First-principles data

Compound; Space group; Case; Theory; Remark; Result; lab value
orthorhombic Ga2CuRh; Cmme, orthorhombic; -; DFT-r2SCAN; -; mean atomic volume 13.4 A^3/atom; -
orthorhombic InSm3S6; Cmc21, orthorhombic; -; the study of doping limits (r²SCAN, against HSE06's band edges); -; "n-type Fermi-level pinning position below the conduction band edge 0.355 eV; E_pin(p-type) − E_VBM 0.31 eV"; -
Ti5NbC4; C2/m; (11-2) surface; DFT-r2SCAN; -; work function φ 3.83 eV; -
Ca2Pd3Cu; R-3m; (21-31) surface; r²SCAN+rVV10; -; work function φ 3.32 eV; -
orthorhombic ScFeO3; Pnma, orthorhombic; -; DFT-r2SCAN; -; "largest atomic magnetic moment 3.77 Bohr magnetons; saturation magnetization 0.00 T; energy advantage of parallel spin alignment over the best alternative arrangement -269 meV per magnetic atom"; ScFeO3 (R3c): ordered moment = 3.71 μB (for Fe, 5 K, neutron powder diffraction)
AcNb4O6; P4/mmm; -; DFT-r2SCAN; -; bulk modulus B0 218 GPa; -
Sr2La2CoFeO8; Amm2; -; DFT-r2SCAN; -; net spin moment 0.00 μB/atom; -
tetragonal InRh2NiB; P4/mmm, tetragonal; -; DFT-r2SCAN; -; net spin moment 0.00 μB/atom; -
monoclinic MnYTeO6; C2/c, monoclinic; -; r²SCAN+U; -; ΔHf -2.28 eV/atom; -
ZrMnFe; Amm2; (001) surface; RPBE; -; "RPBE-calculated hydrogen adsorption energy ΔE_H* -0.81 eV; RPBE adsorption energy of CH3 0.04 eV; RPBE adsorption energy of H relative to that of CH3 -0.85 eV"; -
monoclinic Ir2SnO6; C2/m, monoclinic; -; r²SCAN+rVV10; -; "modulus of elasticity in shear 111 GPa; E-modulus 289 GPa"; -
IrB; P-6m2; interstitial Br; DFT-r2SCAN; for that concentration alone, with the framework broken; Br–host binding energy for a single guest atom -4.71 eV; -